Simulation summary

Sr3PbSn2O9 (P-3m1), pressurized to 4 GPa; SG4; calculated band gap 0.65 eV
Sr3Ag2Zn2As4 (P-3m1); GGA-PBEsol; calculated band gap 0.00 eV
γ-Li3PO4; AM05; calculated band gap 6.11 eV; vs lab value: optical gap 8.16 eV (single crystal, 293 K, optical absorption edge at K = 100 cm-1)
MgLa2VO6 (R-3); HSE; calculated band gap 2.80 eV